Calculated properties

monoclinic AlBN₂ (Cm, #8) by r²SCAN -> volume per atom 8.7 Å^3/atom
RuNiGe2 (P21), (100) surface, 4.8 Å film by GGA-PBEsol -> work function 4.57 eV
trigonal BiYO₃ (P3m1, #156), (112̄0) slab, 3.8 Å film by HSE06@PBE -> electron affinity χ 1.78 eV
B2 HfCo (Pm-3m) by r²SCAN (remark: not the ground state) -> mean magnitude of the group velocity on the Fermi surface 5.807 10⁵ m/s
rhombohedral PtTe (R3̄m, #166), (101̄1) slab, 6.8 Å film by GGA-PBE -> density of states N(E) averaged over approximately E_F ± 0.2 eV 0.447 states/eV per atom
BN, (110)-oriented film, about 9 Å thick, with In for the outermost B by GGA-PBE -> work function 4.06 eV
rhombohedral Y₂Pt₂BiSb (R3m, #160) by GGA-PBE -> lowest Γ-point phonon frequency excluding acoustic modes (imaginary reported as negative) 61.81 cm-1
monoclinic Ta₂VC₃ (C2/m, #12) by GGA-PBEsol -> a-axis length 5.336 Å, lattice parameter b 9.217 Å, c lattice constant 3.078 Å
orthorhombic SiCO₄ (C222₁, #20), (1 1 0) slab, 4.4 Å film by HSE06@PBE -> electron affinity χ 1.56 eV
TaNbW2Se8 (Pmm2) by PBE+D3(BJ) -> formation energy per atom -0.69 eV atom⁻¹
monoclinic HfO2 (P21/c), (010) surface, 5.1 Å film by DFT-LDA -> calculated smallest valence-to-conduction band gap at the same k-point 1.928 eV [experiment: bulk HfO2 (monoclinic, P21/c): smallest direct gap = 5.61 eV (powder, 300 K, diffuse reflectance)]
rhombohedral BiInSe₂Te (R3m, #160), free-standing 2D crystal, 1 layer by PBE+D3(BJ) (remark: doubtful) -> valence band maximum below the vacuum level 5.70 eV
tetragonal K₂HgO₂ (I4/mmm, #139), Al incorporated on the Hg sublattice (AlHg), 1 in 5 by PET-OMat-S (machine-learned potential) -> ΔE_sub -2.22 eV
Pb, (0001)-oriented film, about 15 Å thick, with Ge for the outermost Pb by r²SCAN -> density of states N(E) averaged over approximately E_F ± 0.2 eV 0.530 states/eV per atom
clausthalite (PbSe), (0 0 1) slab, 12.2 Å film by HSE06@PBE -> electron affinity χ 3.38 eV [experiment: PbSe (Fm-3m): electron affinity = 4.2 eV]
2H-GaSb by GGA-PBE -> volume per atom 29.9 Å^3/atom
monoclinic InGaAl₂O₆ (Cm, #8) by r²SCAN -> calculated max. energy gap near E_F 3.591 eV, calculated energy gap between occupied and unoccupied states 3.591 eV
trigonal ordered In₀.₅Ga₀.₅S (P3̄m1, #164), free-standing 2D crystal, 2 layers by PBE+D3(BJ) -> mean NN distance 2.446 Å, thickness t measured between outermost atomic centres 12.90 Å, mean layer spacing 7.952 Å
orthorhombic AlOCl (Pmmn, #59), free-standing 2D crystal, 2 layers by HSE06@PBE -> calculated smallest valence-to-conduction band gap at the same k-point 7.623 eV
trigonal HfZrSe₂Te₂ (P3̄m1, #164), Nb incorporated on the Hf sublattice (NbHf), 1 in 4 by r²SCAN+rVV10 (remark: doubtful: it includes the strain energy of another functional's geometry) -> ΔE_sub 1.48 eV
cubic Fe (Fm3̄m, #225), (1 1 1) slab, 21.6 Å film by DFT-LDA (remark: doubtful) -> work function 5.49 eV [experiment: Fe (Im-3m): work function = 4.81 eV ((111) face)]
zinc-blende ScN, (1 1 0) slab, 10.3 Å film by GGA-PBE (remark: doubtful: it includes the strain energy of another functional's geometry) -> γ_surf 1.54 J m⁻²
monoclinic ZrS₂ (P2₁/c, #14) by MACE-MPA-0 (machine-learned potential) -> volume per atom 20.5 Å^3/atom
SnPbGe₆S₃Se₅, free-standing 2D crystal by GGA-PBEsol (remark: doubtful: it includes the strain energy of another functional's geometry) -> mixing enthalpy ΔH_mix with respect to Sn₂Ge₆S₃Se₅ and Pb₂Ge₆S₃Se₅ in the same 2D structure -0.283 meV per atom